DFT results

Sr5V3O13 (P63/m) by r2SCAN meta-GGA -> directionally averaged linear thermal expansion coefficient α_L at 1000 K 12.9 ppm/°C
scheelite-type barium molybdate (I41/a) by r2SCAN meta-GGA -> directionally averaged linear thermal expansion coefficient α_L at 100 K 8.1 ppm/°C, directionally averaged linear thermal expansion coefficient α_L at 200 K 10.6 ppm/°C, directionally averaged linear thermal expansion coefficient α_L at 300 K 11.5 ppm/°C, directionally averaged linear thermal expansion coefficient α_L at 400 K 11.9 ppm/°C, directionally averaged linear thermal expansion coefficient α_L at 500 K 12.2 ppm/°C, directionally averaged linear thermal expansion coefficient α_L at 700 K 12.4 ppm/°C [measured: linear thermal expansion coefficient 8.53 10⁻⁶/K (powder, 298 to 1273 K, high-temperature X-ray diffraction)]
inverse perovskite Ti3InC by r2SCAN meta-GGA -> directionally averaged linear thermal expansion coefficient α_L at 100 K 3.5 ppm/°C, directionally averaged linear thermal expansion coefficient α_L at 200 K 6.0 ppm/°C, directionally averaged linear thermal expansion coefficient α_L at 300 K 7.1 ppm/°C, directionally averaged linear thermal expansion coefficient α_L at 400 K 7.7 ppm/°C, directionally averaged linear thermal expansion coefficient α_L at 500 K 8.0 ppm/°C, directionally averaged linear thermal expansion coefficient α_L at 700 K 8.4 ppm/°C
Cu2ZnSnS4 (copper zinc tin sulfide) (I-42m) by r2SCAN meta-GGA -> directionally averaged linear thermal expansion coefficient α_L at 1000 K 10.8 ppm/°C, directionally averaged linear thermal expansion coefficient α_L at 1300 K 10.9 ppm/°C
L12 ScAl3 (Pm-3m) by r2SCAN meta-GGA -> directionally averaged linear thermal expansion coefficient α_L at 1000 K 13.9 ppm/°C, directionally averaged linear thermal expansion coefficient α_L at 1300 K 14.1 ppm/°C
SrAu2O4 (I41/a) by r2SCAN meta-GGA -> directionally averaged linear thermal expansion coefficient α_L at 100 K 4.6 ppm/°C, directionally averaged linear thermal expansion coefficient α_L at 200 K 7.3 ppm/°C, directionally averaged linear thermal expansion coefficient α_L at 300 K 8.6 ppm/°C, directionally averaged linear thermal expansion coefficient α_L at 400 K 9.3 ppm/°C, directionally averaged linear thermal expansion coefficient α_L at 500 K 9.6 ppm/°C, directionally averaged linear thermal expansion coefficient α_L at 700 K 9.9 ppm/°C
fct iron platinum by r2SCAN meta-GGA -> directionally averaged linear thermal expansion coefficient α_L at 1000 K 12.3 ppm/°C
spinel Cu2GeO4 (I41/amd) by r2SCAN meta-GGA -> directionally averaged linear thermal expansion coefficient α_L at 100 K 5.0 ppm/°C, directionally averaged linear thermal expansion coefficient α_L at 200 K 7.4 ppm/°C, directionally averaged linear thermal expansion coefficient α_L at 300 K 8.4 ppm/°C, directionally averaged linear thermal expansion coefficient α_L at 400 K 8.8 ppm/°C, directionally averaged linear thermal expansion coefficient α_L at 500 K 9.0 ppm/°C, directionally averaged linear thermal expansion coefficient α_L at 700 K 9.2 ppm/°C
Ni3Si (trinickel silicide) (Pm-3m) by r2SCAN meta-GGA -> directionally averaged linear thermal expansion coefficient α_L at 1000 K 12.5 ppm/°C, directionally averaged linear thermal expansion coefficient α_L at 1300 K 12.6 ppm/°C
TaRu7 (P-6m2) by r2SCAN meta-GGA -> directionally averaged linear thermal expansion coefficient α_L at 100 K 4.1 ppm/°C, directionally averaged linear thermal expansion coefficient α_L at 200 K 6.1 ppm/°C, directionally averaged linear thermal expansion coefficient α_L at 300 K 6.6 ppm/°C, directionally averaged linear thermal expansion coefficient α_L at 400 K 6.8 ppm/°C, directionally averaged linear thermal expansion coefficient α_L at 500 K 7.0 ppm/°C, directionally averaged linear thermal expansion coefficient α_L at 700 K 7.1 ppm/°C
Sr3Al2N4 (Pnna) by r2SCAN meta-GGA -> directionally averaged linear thermal expansion coefficient α_L at 100 K 4.9 ppm/°C, directionally averaged linear thermal expansion coefficient α_L at 200 K 7.7 ppm/°C, directionally averaged linear thermal expansion coefficient α_L at 300 K 9.1 ppm/°C, directionally averaged linear thermal expansion coefficient α_L at 400 K 9.9 ppm/°C, directionally averaged linear thermal expansion coefficient α_L at 500 K 10.3 ppm/°C, directionally averaged linear thermal expansion coefficient α_L at 700 K 10.7 ppm/°C
Y5Si3 (P63/mcm) by r2SCAN meta-GGA -> directionally averaged linear thermal expansion coefficient α_L at 100 K 6.1 ppm/°C, directionally averaged linear thermal expansion coefficient α_L at 200 K 8.7 ppm/°C, directionally averaged linear thermal expansion coefficient α_L at 300 K 9.4 ppm/°C, directionally averaged linear thermal expansion coefficient α_L at 400 K 9.7 ppm/°C, directionally averaged linear thermal expansion coefficient α_L at 500 K 9.8 ppm/°C, directionally averaged linear thermal expansion coefficient α_L at 700 K 10.0 ppm/°C
antiperovskite tetramanganese nitride by r2SCAN meta-GGA -> directionally averaged linear thermal expansion coefficient α_L at 1000 K 9.3 ppm/°C, directionally averaged linear thermal expansion coefficient α_L at 1300 K 9.4 ppm/°C
rhombohedral Sb2Te3 (R-3m) by r2SCAN+rVV10 -> directionally averaged linear thermal expansion coefficient α_L at 1000 K 15.2 ppm/°C
Ta3AlC2 (P63/mmc) by r2SCAN meta-GGA -> directionally averaged linear thermal expansion coefficient α_L at 1000 K 7.1 ppm/°C, directionally averaged linear thermal expansion coefficient α_L at 1300 K 7.2 ppm/°C
chalcopyrite cadmium silicon arsenide (I-42d) by r2SCAN meta-GGA -> directionally averaged linear thermal expansion coefficient α_L at 100 K 2.4 ppm/°C, directionally averaged linear thermal expansion coefficient α_L at 200 K 4.9 ppm/°C, directionally averaged linear thermal expansion coefficient α_L at 300 K 5.9 ppm/°C, directionally averaged linear thermal expansion coefficient α_L at 400 K 6.2 ppm/°C, directionally averaged linear thermal expansion coefficient α_L at 500 K 6.4 ppm/°C, directionally averaged linear thermal expansion coefficient α_L at 700 K 6.6 ppm/°C
CuCd2GaTe4 (I-42m) by r2SCAN+rVV10 -> directionally averaged linear thermal expansion coefficient α_L at 1000 K 8.0 ppm/°C, directionally averaged linear thermal expansion coefficient α_L at 1300 K 8.1 ppm/°C
BaAlGe (P-6m2) by r2SCAN meta-GGA -> directionally averaged linear thermal expansion coefficient α_L at 100 K 15.8 ppm/°C, directionally averaged linear thermal expansion coefficient α_L at 200 K 18.5 ppm/°C, directionally averaged linear thermal expansion coefficient α_L at 300 K 19.3 ppm/°C, directionally averaged linear thermal expansion coefficient α_L at 400 K 19.6 ppm/°C
ZnMnGeO4 (Pnma) by r2SCAN+U -> directionally averaged linear thermal expansion coefficient α_L at 1000 K 12.0 ppm/°C
β-Ti3Au (Pm-3n) by r2SCAN meta-GGA -> directionally averaged linear thermal expansion coefficient α_L at 100 K 6.4 ppm/°C, directionally averaged linear thermal expansion coefficient α_L at 200 K 9.4 ppm/°C, directionally averaged linear thermal expansion coefficient α_L at 300 K 10.2 ppm/°C, directionally averaged linear thermal expansion coefficient α_L at 400 K 10.5 ppm/°C, directionally averaged linear thermal expansion coefficient α_L at 500 K 10.7 ppm/°C, directionally averaged linear thermal expansion coefficient α_L at 700 K 10.9 ppm/°C
BaGe4O9 (barium tetragermanate) (P321) by r2SCAN meta-GGA -> directionally averaged linear thermal expansion coefficient α_L at 1000 K 7.0 ppm/°C, directionally averaged linear thermal expansion coefficient α_L at 1300 K 7.1 ppm/°C
AgScP2S6 (P-31c) by r2SCAN+rVV10 -> directionally averaged linear thermal expansion coefficient α_L at 100 K 12.7 ppm/°C, directionally averaged linear thermal expansion coefficient α_L at 200 K 15.6 ppm/°C, directionally averaged linear thermal expansion coefficient α_L at 300 K 16.5 ppm/°C, directionally averaged linear thermal expansion coefficient α_L at 400 K 16.9 ppm/°C, directionally averaged linear thermal expansion coefficient α_L at 500 K 17.2 ppm/°C, directionally averaged linear thermal expansion coefficient α_L at 700 K 17.3 ppm/°C
Sc2S3 (scandium sesquisulfide) (Fddd) by r2SCAN meta-GGA -> directionally averaged linear thermal expansion coefficient α_L at 100 K 5.5 ppm/°C, directionally averaged linear thermal expansion coefficient α_L at 200 K 9.5 ppm/°C, directionally averaged linear thermal expansion coefficient α_L at 300 K 10.8 ppm/°C, directionally averaged linear thermal expansion coefficient α_L at 400 K 11.3 ppm/°C, directionally averaged linear thermal expansion coefficient α_L at 500 K 11.5 ppm/°C, directionally averaged linear thermal expansion coefficient α_L at 700 K 11.7 ppm/°C
wurtzite cadmium sulphide by r2SCAN+rVV10 -> directionally averaged linear thermal expansion coefficient α_L at 1300 K 3.8 ppm/°C
ScTe (scandium monotelluride) (P63/mmc) by r2SCAN meta-GGA -> directionally averaged linear thermal expansion coefficient α_L at 100 K 9.8 ppm/°C, directionally averaged linear thermal expansion coefficient α_L at 200 K 13.2 ppm/°C, directionally averaged linear thermal expansion coefficient α_L at 300 K 14.1 ppm/°C, directionally averaged linear thermal expansion coefficient α_L at 400 K 14.4 ppm/°C, directionally averaged linear thermal expansion coefficient α_L at 500 K 14.7 ppm/°C, directionally averaged linear thermal expansion coefficient α_L at 700 K 15.0 ppm/°C
Al5C3N (P63mc) by r2SCAN meta-GGA -> directionally averaged linear thermal expansion coefficient α_L at 200 K 3.3 ppm/°C, directionally averaged linear thermal expansion coefficient α_L at 300 K 5.1 ppm/°C, directionally averaged linear thermal expansion coefficient α_L at 400 K 6.1 ppm/°C, directionally averaged linear thermal expansion coefficient α_L at 500 K 6.7 ppm/°C, directionally averaged linear thermal expansion coefficient α_L at 700 K 7.3 ppm/°C, directionally averaged linear thermal expansion coefficient α_L at 1000 K 7.7 ppm/°C
LaAuSb (P63/mmc) by r2SCAN+rVV10 -> directionally averaged linear thermal expansion coefficient α_L at 100 K 10.9 ppm/°C, directionally averaged linear thermal expansion coefficient α_L at 200 K 12.5 ppm/°C, directionally averaged linear thermal expansion coefficient α_L at 300 K 12.8 ppm/°C, directionally averaged linear thermal expansion coefficient α_L at 400 K 12.9 ppm/°C, directionally averaged linear thermal expansion coefficient α_L at 500 K 13.0 ppm/°C, directionally averaged linear thermal expansion coefficient α_L at 700 K 13.0 ppm/°C
BaAg2Sn2 (I4/mmm) by r2SCAN meta-GGA -> directionally averaged linear thermal expansion coefficient α_L at 100 K 14.6 ppm/°C, directionally averaged linear thermal expansion coefficient α_L at 200 K 16.6 ppm/°C, directionally averaged linear thermal expansion coefficient α_L at 300 K 17.1 ppm/°C, directionally averaged linear thermal expansion coefficient α_L at 400 K 17.3 ppm/°C, directionally averaged linear thermal expansion coefficient α_L at 500 K 17.4 ppm/°C, directionally averaged linear thermal expansion coefficient α_L at 700 K 17.5 ppm/°C
CdO (cadmium(II) oxide) (Fm-3m) by r2SCAN meta-GGA -> directionally averaged linear thermal expansion coefficient α_L at 1000 K 13.8 ppm/°C, directionally averaged linear thermal expansion coefficient α_L at 1300 K 13.9 ppm/°C
VS (vanadium monosulfide) (P63/mmc) by r2SCAN meta-GGA -> directionally averaged linear thermal expansion coefficient α_L at 100 K 4.2 ppm/°C, directionally averaged linear thermal expansion coefficient α_L at 200 K 8.6 ppm/°C, directionally averaged linear thermal expansion coefficient α_L at 300 K 10.1 ppm/°C, directionally averaged linear thermal expansion coefficient α_L at 400 K 10.7 ppm/°C, directionally averaged linear thermal expansion coefficient α_L at 500 K 11.0 ppm/°C, directionally averaged linear thermal expansion coefficient α_L at 700 K 11.3 ppm/°C
CaSi2O5 (P-1) by r2SCAN meta-GGA -> directionally averaged linear thermal expansion coefficient α_L at 100 K 3.5 ppm/°C, directionally averaged linear thermal expansion coefficient α_L at 200 K 6.7 ppm/°C, directionally averaged linear thermal expansion coefficient α_L at 300 K 8.3 ppm/°C, directionally averaged linear thermal expansion coefficient α_L at 400 K 9.2 ppm/°C, directionally averaged linear thermal expansion coefficient α_L at 500 K 9.7 ppm/°C, directionally averaged linear thermal expansion coefficient α_L at 700 K 10.2 ppm/°C
NiO (Fm-3m) by r2SCAN+U -> directionally averaged linear thermal expansion coefficient α_L at 1000 K 11.9 ppm/°C, directionally averaged linear thermal expansion coefficient α_L at 1300 K 12.0 ppm/°C